DFT results

| Compound | Space group | Case | observed | Method | Volume [Å³/atom] |
|---|---|---|---|---|---|
| TiVCN | P4/mmm | +1% uniaxial strain along [001] | - | CHGNet 0.3.0 (machine-learned potential) | 9.5 |
| Pr5Co2In4 | Pbam | - | - | GGA-PBE | 26.0 |
| MgSnGe2Sb4 | Cm | ε_[010] = -3%, uniaxial | - | r²SCAN | 26.0 |
| Ni3Cu3Sn2 | Pm | pressure: 3 GPa | - | revPBE | 13.7 |
| sodium tungstate (Na2WO4) | Fd-3m | - | volume 13.59 Å³/atom (298 K, diffraction) | GGA-PBEsol | 13.6 |
| Hf3Zr2Si4N | R3m | - | - | GGA-PBEsol | 17.2 |
| WSSe | P-3m1 | - | - | GFN1-xTB (tight binding) | 17.9 |
| Ba4Ti3O10 | Cmce | +2.4% uniaxial strain along [010] | - | MACE-MPA-0 (machine-learned potential) | 14.6 |